First-principles data

clausthalite (lead selenide), at a pressure of 4 GPa by DFT (PBE) -> G_Hill 31.56 GPa, Hill Young's modulus E_H 81.31 GPa, elastic constant C11 160.9 GPa, elastic constant C12 15.51 GPa, elastic constant C44 16.64 GPa [expt.: PbSe (Fm-3m) at ambient pressure: shear modulus 25.4 GPa, Young's modulus 64.8 GPa; PbSe (cubic, Fm-3m) at ambient pressure: C11 124 GPa; PbSe (rock salt, Fm-3m) at ambient pressure: C12 19.3 GPa (298 K), C44 16.42 GPa (195.8 K)]
TiSi₃Ru₄ [No. 229] by DFT (PBEsol) -> G_Hill 142.8 GPa, Hill Young's modulus E_H 365.6 GPa, ω_max(Γ) of the simulation cell 340.5 cm⁻¹, alloy formation enthalpy from the Pm3̄m parent compounds TiRu and SiRu -83.28 meV per atom, polycrystalline Poisson's ratio ν (Hill average) 0.280, longitudinal wave speed c_L in a polycrystal 7.279 km/s
L12 PdAu3 [Pm-3m] by DFT (PBEsol) -> G_Hill 28.66 GPa, Hill Young's modulus E_H 81.71 GPa, ω_max(Γ) of the simulation cell 175.2 cm⁻¹, mixing energy relative to Pd and Au in the Fm3̄m structure -70.18 meV per atom, polycrystalline Poisson's ratio ν (Hill average) 0.425, longitudinal wave speed c_L in a polycrystal 3.529 km/s
diamond-cubic germanium, (001)-plane biaxial strain: +0.75% by DFT (PBEsol) -> G_Hill 47.37 GPa, Hill Young's modulus E_H 114.4 GPa, strain energy 0.880 meV per atom, direction-averaged in-plane stress σ_ip (positive for tension) 0.900 GPa, polycrystalline Poisson's ratio ν (Hill average) 0.207, longitudinal wave speed c_L in a polycrystal 4.948 km/s [expt.: Ge (Fd-3m): Young's modulus 131.6 GPa (isotropic aggregate from single-crystal data); unstrained Ge (Fd-3m): shear modulus 52 GPa (300 K), longitudinal speed of sound 5.18 km/s (293 K); unstrained Ge (cubic, Fd-3m): Poisson's ratio 0.278]
barium trisulfide (BaS₃) [No. 113], (110)-plane biaxial strain: -3% by DFT (PBEsol) -> G_Hill 30.33 GPa, Hill Young's modulus E_H 75.99 GPa, strain energy 14.18 meV per atom, direction-averaged in-plane stress σ_ip (positive for tension) -3.317 GPa, polycrystalline Poisson's ratio ν (Hill average) 0.253
rock-salt HfC [Fm-3m], at 4 GPa by PET-OMAD-S (machine-learned potential) -> G_Hill 168.2 GPa, Hill Young's modulus E_H 411.4 GPa, elastic constant C11 554.9 GPa, elastic constant C12 93.53 GPa, elastic constant C44 135.9 GPa, polycrystalline Poisson's ratio ν (Hill average) 0.223 [expt.: HfC (B1 NaCl, Fm-3m) at ambient pressure: C12 114 GPa (298 K); HfC (Fm-3m) at ambient pressure: shear modulus 195 GPa (room-temperature experiment of Brown et al. 1966), Young's modulus 424.4 GPa (ceramic, 298 K, sample density 11.94 g/cm3), C11 500 GPa, C44 180 GPa; HfC (cubic, Fm-3m) at ambient pressure: Poisson's ratio 0.18]
NiCuIn [I4mm] by MACE-MPA-0 (machine-learned potential) -> G_Hill 28.20 GPa, Hill Young's modulus E_H 78.33 GPa, elastic constant C11 119.3 GPa, elastic constant C12 113.1 GPa, elastic constant C13 106.5 GPa, elastic constant C33 183.9 GPa
B3 magnesium sulfide by DFT (LDA) -> G_Hill 18.80 GPa, Hill Young's modulus E_H 51.20 GPa, elastic constant C11 74.87 GPa, elastic constant C12 55.10 GPa, elastic constant C44 28.86 GPa, polycrystalline Poisson's ratio ν (Hill average) 0.362
cubic lithium antimonide by PET-OMAD-S (machine-learned potential) -> G_Hill 22.62 GPa, Hill Young's modulus E_H 55.14 GPa, elastic constant C11 43.27 GPa, elastic constant C12 27.42 GPa, elastic constant C44 44.10 GPa, polycrystalline Poisson's ratio ν (Hill average) 0.219
Ga₂AlPAs₂ [No. 119] by PET-OMat-S (machine-learned potential) -> G_Hill 41.19 GPa, Hill Young's modulus E_H 102.4 GPa, elastic constant C11 129.2 GPa, elastic constant C12 23.01 GPa, elastic constant C13 47.09 GPa, elastic constant C33 105.1 GPa
Nb₃WAl₂C₂ [No. 156] by PET-MAD-S 1.6 (machine-learned potential) -> G_Hill 126.5 GPa, Hill Young's modulus E_H 309.9 GPa, elastic constant C11 335.8 GPa, elastic constant C12 102.5 GPa, elastic constant C13 116.4 GPa, elastic constant C33 345.2 GPa
W5Nb3 [R32] by PET-OMat-S (machine-learned potential) -> G_Hill 70.35 GPa, Hill Young's modulus E_H 191.6 GPa, elastic constant C11 320.1 GPa, elastic constant C12 171.9 GPa, elastic constant C13 200.7 GPa, elastic constant C33 295.0 GPa
Na₄Br₃F [No. 221] by PET-OMAD-S (machine-learned potential) -> G_Hill 14.20 GPa, Hill Young's modulus E_H 35.87 GPa, ω_max(Γ) of the simulation cell 196.6 cm⁻¹, polycrystalline Poisson's ratio ν (Hill average) 0.263, longitudinal wave speed c_L in a polycrystal 3.787 km/s, polycrystalline shear wave velocity 2.147 km/s
Li₂Zn₂AsP [No. 115] by DFT (PBEsol) -> G_Hill 49.13 GPa, Hill Young's modulus E_H 117.7 GPa, ω_max(Γ) of the simulation cell 398.6 cm⁻¹, alloy formation enthalpy from the F4̄3m parent compounds LiZnP and LiZnAs 4.764 meV per atom, polycrystalline Poisson's ratio ν (Hill average) 0.198, longitudinal wave speed c_L in a polycrystal 5.501 km/s
Ga₂AlAs₃ [No. 119] by DFT (PBEsol) -> G_Hill 41.82 GPa, Hill Young's modulus E_H 104.7 GPa, polycrystalline Poisson's ratio ν (Hill average) 0.251, empirical-model Hv 6.315 GPa, longitudinal wave speed c_L in a polycrystal 5.147 km/s
KLaTe₂ [No. 166] by DFT (PBEsol) -> G_Hill 15.40 GPa, Hill Young's modulus E_H 38.78 GPa, elastic constant C11 52.43 GPa, elastic constant C12 15.34 GPa, elastic constant C13 17.69 GPa
bcc vanadium by PET-OMat-S (machine-learned potential) -> G_Hill 11.83 GPa, Hill Young's modulus E_H 34.67 GPa, elastic constant C11 236.1 GPa, elastic constant C12 130.8 GPa, elastic constant C44 1.16 GPa, polycrystalline Poisson's ratio ν (Hill average) 0.465 [expt.: shear modulus 46.4 GPa, Young's modulus 130.9 GPa (bcc, polycrystal), C11 229 GPa (bcc), C12 119 GPa (bcc), C44 42.6 GPa (single crystal), Poisson's ratio 0.36 (293 K)]
rock-salt cesium hydride [No. 225] by DFT (PBE) -> G_Hill 6.83 GPa, Hill Young's modulus E_H 16.39 GPa, elastic constant C11 20.87 GPa, elastic constant C12 3.17 GPa, elastic constant C44 5.74 GPa
AlBPSb [No. 156] by PET-MAD-S 1.6 (machine-learned potential) -> G_Hill 55.73 GPa, Hill Young's modulus E_H 137.6 GPa, elastic constant C11 171.2 GPa, elastic constant C12 50.09 GPa, elastic constant C13 29.66 GPa, elastic constant C33 217.5 GPa
AgTaO3 [R-3c] by PET-OMAD-S (machine-learned potential) -> G_Hill 72.84 GPa, Hill Young's modulus E_H 194.0 GPa, ω_max(Γ) of the simulation cell 884.5 cm⁻¹, polycrystalline Poisson's ratio ν (Hill average) 0.332, longitudinal wave speed c_L in a polycrystal 5.557 km/s, polycrystalline shear wave velocity 2.790 km/s
Ga₂PBi [No. 122] by PET-OMAD-S (machine-learned potential) -> G_Hill 29.46 GPa, Hill Young's modulus E_H 74.99 GPa, elastic constant C11 82.93 GPa, elastic constant C12 39.37 GPa, elastic constant C13 42.78 GPa, elastic constant C33 78.89 GPa
Mg₃PbS₄ [No. 221] by MACE-MPA-0 (machine-learned potential) -> G_Hill 33.21 GPa, Hill Young's modulus E_H 83.73 GPa, ω_max(Γ) of the simulation cell 233.3 cm⁻¹, alloy formation enthalpy from the Fm3̄m parent compounds PbS and MgS 169.4 meV per atom, polycrystalline Poisson's ratio ν (Hill average) 0.261, longitudinal wave speed c_L in a polycrystal 5.000 km/s
BeSO4 [I-4] by DFT (PBEsol) -> G_Hill 33.32 GPa, Hill Young's modulus E_H 74.02 GPa, elastic constant C11 80.99 GPa, elastic constant C12 -22.35 GPa, elastic constant C13 24.89 GPa
In₂AlAs₂Sb [No. 119] by MACE-MPA-0 (machine-learned potential) -> G_Hill 22.61 GPa, Hill Young's modulus E_H 59.43 GPa, elastic constant C11 87.14 GPa, elastic constant C12 25.95 GPa, elastic constant C13 45.15 GPa, elastic constant C33 72.86 GPa
half-Heusler ScNiSb [No. 216] by DFT (PBEsol) -> G_Hill 72.63 GPa, Hill Young's modulus E_H 179.9 GPa, elastic constant C11 217.0 GPa, elastic constant C12 63.67 GPa, elastic constant C44 70.05 GPa
MgZnAl₄O₈ [No. 216] by DFT (PBEsol) -> G_Hill 101.6 GPa, Hill Young's modulus E_H 260.1 GPa, ω_max(Γ) of the simulation cell 750.2 cm⁻¹, alloy formation enthalpy from the Fd3̄m parent compounds MgAl₂O₄ and ZnAl₂O₄ -1.772 meV per atom, polycrystalline Poisson's ratio ν (Hill average) 0.280, longitudinal wave speed c_L in a polycrystal 9.041 km/s
InBN₂ [No. 115] by PET-OMAD-S (machine-learned potential) -> G_Hill 118.6 GPa, Hill Young's modulus E_H 300.2 GPa, elastic constant C11 394.7 GPa, elastic constant C12 71.25 GPa, elastic constant C13 146.4 GPa, elastic constant C33 416.6 GPa
AlBP2 [P-4m2], +1% uniaxial strain along [100] by DFT (PBEsol) -> G_Hill 74.55 GPa, Hill Young's modulus E_H 183.3 GPa, strain energy 0.887 meV per atom, uniaxial stress (+ tensile, − compressive) 1.946 GPa, polycrystalline Poisson's ratio ν (Hill average) 0.229
Mg₃ZnO₄ [No. 139], (001)-plane biaxial strain: +3.6% by DFT (PBEsol) -> G_Hill 92.90 GPa, Hill Young's modulus E_H 226.0 GPa, elastic constant C11 181.7 GPa, elastic constant C12 75.44 GPa, elastic constant C13 104.6 GPa
cooperite (platinum(II) sulfide), at a pressure of 6 GPa by DFT (PBEsol) -> G_Hill 29.51 GPa, Hill Young's modulus E_H 83.85 GPa, elastic constant C11 236.8 GPa, elastic constant C12 86.65 GPa, elastic constant C13 173.3 GPa
antifluorite dipotassium oxide by DFT (PBEsol) -> G_Hill 14.18 GPa, Hill Young's modulus E_H 36.94 GPa, elastic constant C11 67.43 GPa, elastic constant C12 12.98 GPa, elastic constant C44 8.88 GPa
alpha-bismuth by PET-OMAD-S (machine-learned potential) -> G_Hill 14.36 GPa, Hill Young's modulus E_H 37.80 GPa, elastic constant C11 61.82 GPa, elastic constant C12 24.42 GPa, elastic constant C13 25.76 GPa, elastic constant C33 39.58 GPa [expt.: shear modulus 12 GPa (cast), Young's modulus 32 GPa (in tension), C11 63.39 GPa (290 K, ultrasonic pulse echo overlap), C12 24.7 GPa (single crystal, 300 K), C13 25.4 GPa (4.2 K, ultrasonic pulse echo), C33 38.11 GPa (single crystal, ultrasonic pulse echo)]